Calculated properties

| formula | space group | system | method | remark | result | experiment |
|---|---|---|---|---|---|---|
| wurtzite CdSe | P63mc | (11-20) in-plane biaxial strain of -1% | DD-RSH-CAM | - | calculated direct gap Eg,dir 1.727 eV | CdSe (P63mc): band gap = 1.75 eV (n-type) |
| tetragonal ZrAgAl2 | P4/mmm | - | PET-MAD-S 1.6 (machine-learned potential) | - | formation energy per atom -0.41 eV per atom | - |
| monoclinic Ti3Zn2CuGa6 | C2/m | - | SOGGA11 | - | near-Fermi-level density of states (DOS, window half-width ≈ 0.4 eV) 0.366 states/eV per atom; ΔE_mix vs. P4/mmm TiZnGa2 and P4/mmm TiCuGa2 -8.851 meV per atom | - |
| monoclinic Sc5Nb2O12 | C2/m | (100) in-plane biaxial strain of -0.5% | r2SCAN+D3(BJ) | - | cell volume per atom 11.4 Å^3/atom | - |
| rhombohedral Al5N3P2 | R3m | - | PET-MAD-S 1.6 (machine-learned potential) | - | lowest q = 0 optical phonon frequency ν_opt (minus sign if imaginary) 77.63 cm-1 | - |
| monoclinic Hf2TiZrN4 | P2/m | - | r²SCAN | - | mean distance d_avg of the 6 nearest atoms from the Zr site 2.267 Å | - |
| cubic Pb3InO | Pm-3m | - | GGA-PBEsol | without LO-TO splitting | top zone-centre optical mode 98 cm-1 | - |
| zinc-blende InP | F-43m | -2% biaxial strain in the (110) plane | DFT-LDA | without LO-TO splitting | top zone-centre optical mode 320 cm-1 | unstrained InP (zinc blende (B3), F-43m): highest zone-centre phonon = 306.9 cm⁻¹ (confocal micro-Raman) |
| Cu2SnS3 | Cmc21 | - | HSE | - | calculated bandgap energy 0.93 eV | - |
| tetragonal Ga2GeTe | I-42d | - | GGA-PBEsol | doubtful: the gap is so narrow that the bands may be inverted | effective mass of electrons 0.02 mₑ | - |
| rhombohedral In2Al2P3Sb | R3m | +2% (11-20) biaxial strain, out-of-plane dimension fixed | PET-OMat-S (machine-learned potential) | without LO-TO splitting | top zone-centre optical mode 399 cm-1 | - |
| WAl2 | Cmcm | - | r²SCAN | - | unit-cell parameter a 3.708 Å; b-axis length 13.19 Å; c 3.679 Å; ρ 8.776 g/cm^3; mean nearest-neighbour distance 2.618 Å | - |
| trigonal ZrMo3Ga2C2 | P3m1 | - | SevenNet-l3i5 (machine-learned potential) | - | single-crystal elastic constant C44 70.29 GPa; Poisson's ratio (Hill) 0.332; longitudinal sound velocity vl (polycrystalline) 5.488 km/s; transverse wave speed cT in a polycrystalline solid 2.752 km/s; θD^el 378.3 K | - |
| tetragonal Zr4AgAl3 | I4/mmm | - | HSE | without LO-TO splitting | top zone-centre optical mode 321 cm-1 | - |
| tetragonal CrRh2Sn | I4/mmm | uniaxial [110] strain of +2% | optB86b-vdW | - | near-Fermi-level density of states (DOS, window half-width ≈ 0.4 eV) 0.619 states/eV per atom; maximum site-projected spin moment 2.816 μ_B; strain energy Es 4.015 meV per atom; uniaxial stress (tension positive) 4.160 GPa | - |
| Be2PN3 | Cmc21 | - | r²SCAN | - | calculated bandgap energy 5.57 eV | - |
| cubic Pt7Al | Fm-3m | - | r²SCAN | - | ρ 19.21 g/cm^3; mean nearest-neighbour distance 2.771 Å; unit-cell parameter a 7.838 Å; mean distance d_avg of the 12 nearest atoms from the Pt site 2.771 Å | - |
| rhombohedral Ca2LaAl9 | R-3m | - | GGA-PBEsol | - | cell volume per atom 20.2 Å^3/atom | - |
| cuprite (Cu2O) | - | uniaxial [111] strain of +1.5% | optB88-vdW | - | cell volume per atom 13.3 Å^3/atom | unstrained Cu2O (Pn-3m): volume = 12.97 Å³/atom (diffraction) |
| trigonal RbNaZn2Sb2 | P-3m1 | - | PET-OMat-S (machine-learned potential) | - | Hill shear modulus 17.86 GPa; E_Hill 42.96 GPa; single-crystal elastic constant C11 80.84 GPa; single-crystal elastic constant C12 20.28 GPa; single-crystal elastic constant C13 5.52 GPa; single-crystal elastic constant C33 27.25 GPa | - |
| Ca3NF3 | P21/m | - | GGA-PBEsol | without LO-TO splitting | top zone-centre optical mode 499 cm-1 | - |
| tetragonal Zn2SnSiN4 | I-4 | (001) in-plane biaxial strain of +2% | r²SCAN | - | calculated direct gap Eg,dir 1.940 eV | - |
| orthorhombic MgAs2 | Pna21 | - | HISS+SOC | - | calculated direct gap Eg,dir 2.186 eV | - |
| monoclinic MgRuPb2O6 | C2/m | - | HSE03 | doubtful | cell volume per atom 12.2 Å^3/atom | - |